## Ag2VPO6 [C2/m, No. 12], (100) plane strained biaxially by +1%
PET-MAD-S 1.6 (machine-learned potential) results
volume per atom: 12.4 Å³/atom
observed: unstrained Ag2VPO6 (C2/m): volume = 12.33 Å³/atom (diffraction)

## TaNb2ReS8 [P-6m2]
HSE06+D3(BJ) results
theoretical band-gap energy: 0.00 eV